Simulation summary

Ba2CaSn3O9 (Cmmm)
functional: rigid-ion Morse (force field)
atomic volume: 13.7 Å³ per atom

zinc-blende GaP (F-43m)
functional: DFT (PBE)
atomic volume: 21.0 Å³ per atom
observed: volume = 20.24 Å³/atom (diffraction)

rhombohedral CdHgSTe (R3m, no. 160), at 2 GPa
functional: DFT (LDA)
atomic volume: 27.9 Å³ per atom

InGaGe (P63/mmc)
functional: r2SCAN+D3(BJ)
remark: doubtful: it relaxed to a cell whose proportions differ from the given one's by over 8%
atomic volume: 23.1 Å³ per atom

NiAl (Amm2), started as Amm2
functional: PET-OMat-S (machine-learned potential)
atomic volume: 12.4 Å³ per atom
observed: NiAl (Pm-3m): volume = 11.96 Å³/atom (diffraction)

orthorhombic Al8MoTi3 (Amm2, no. 38), -1.5% uniaxial strain along [100]
functional: DFT (PBEsol)
atomic volume: 15.3 Å³ per atom

rhombohedral Ni2HfSrSb2 (R3m, no. 160), +2% uniaxial strain along [1-100]
functional: SevenNet-0 (machine-learned potential)
atomic volume: 23.2 Å³ per atom

monoclinic WTiNb2O8 (Cm, no. 8)
functional: SevenNet-0 (machine-learned potential)
atomic volume: 14.0 Å³ per atom

CuAl2-type CrSb2 (I4/mcm), spins alternating (100) planes
functional: DFT (PBE)
atomic volume: 20.0 Å³ per atom
observed: CrSb2 (Pnnm): volume = 22.59 Å³/atom (diffraction)

tetragonal TiZrGe2 (P4/mmm, no. 123)
functional: DFT (PBE)
atomic volume: 19.2 Å³ per atom

orthorhombic Cu4CaLi (Cmmm, no. 65), +0.5% biaxial strain in the (100) plane
functional: MACE-MPA-0 (machine-learned potential)
atomic volume: 16.2 Å³ per atom

monoclinic Al2Eu3As4 (C2/c, no. 15)
functional: PBE+U
atomic volume: 26.8 Å³ per atom

tetragonal ScCsCl4 (P42/nmc, no. 137), +2% biaxial strain in the (001) plane
functional: PET-MAD-S 1.6 (machine-learned potential)
atomic volume: 39.8 Å³ per atom

monoclinic Al2GaIn5N8 (Cm, no. 8), -1.2% biaxial strain in the (001) plane
functional: DFT (PBEsol)
atomic volume: 13.4 Å³ per atom

tetragonal NaLiO (P4/nmm, no. 129), -1.6% biaxial strain in the (001) plane
functional: PBE+D3(BJ)
atomic volume: 9.7 Å³ per atom

PbCd5S3Se3 (Cm)
functional: PET-MAD-S 1.6+D3(BJ) (machine-learned potential)
atomic volume: 27.8 Å³ per atom

Ga3AlN4 (P3m1)
functional: GFN1-xTB (tight binding)
atomic volume: 12.8 Å³ per atom

Au3Zn (Pm-3m)
functional: DFT (PBEsol)
atomic volume: 16.3 Å³ per atom
observed: Au3Zn (Cmce): volume = 16.26 Å³/atom (diffraction)

chalcopyrite CdGeAs2, +0.75% biaxial strain in the (001) plane
functional: MACE-MPA-0 (machine-learned potential)
atomic volume: 26.4 Å³ per atom

rhombohedral HfSrO3 (R3m, no. 160)
functional: DFT (PBEsol)
atomic volume: 13.8 Å³ per atom

monoclinic MoCoSc2O6 (C2/m, no. 12)
functional: SevenNet-l3i5 (machine-learned potential)
atomic volume: 12.4 Å³ per atom

RuPt (P4/mmm), -0.8% biaxial strain in the (001) plane
functional: DFT (LDA)
atomic volume: 13.7 Å³ per atom

Ba3TaTi2O9 (Cmmm), +0.5% uniaxial strain along [001]
functional: SevenNet-l3i5 (machine-learned potential)
atomic volume: 13.6 Å³ per atom

InGaSeTe (Fmmm)
functional: RPBE
atomic volume: 31.5 Å³ per atom